DFT results

SrPdBr6 (R-3) by rSCAN → theoretical energy gap 1.04 eV
Ni2AuAgPb4 (P2/m), on the lattice of Ni2AuAgSn4 by DFT-PBEsol → theoretical energy gap 0.00 eV
AlPSe (P2_1/m) by r2SCAN+D3(BJ) → theoretical energy gap 0.90 eV
P3Cl14Br (I4/m) by r2SCAN+rVV10 → theoretical energy gap 2.10 eV
CsZn2I5 (C2) by hybrid DFT (HSE06) → theoretical energy gap 4.19 eV
Li2AuTaSe2S2 (Fmm2), on the lattice of Li2AgTaSe2S2 by GW (G₀W₀@HSE06) → theoretical energy gap 1.70 eV
SiSbTe3 (Cm), Cm order with 33% unlike pairs by vdW-DF-cx → theoretical energy gap 0.00 eV; vs observed: SiSbTe3 (R-3): band gap 0.6 eV (powder, optical absorption edge)
Ta3Mo4 (R3m) by DFT-PBEsol → theoretical energy gap 0.00 eV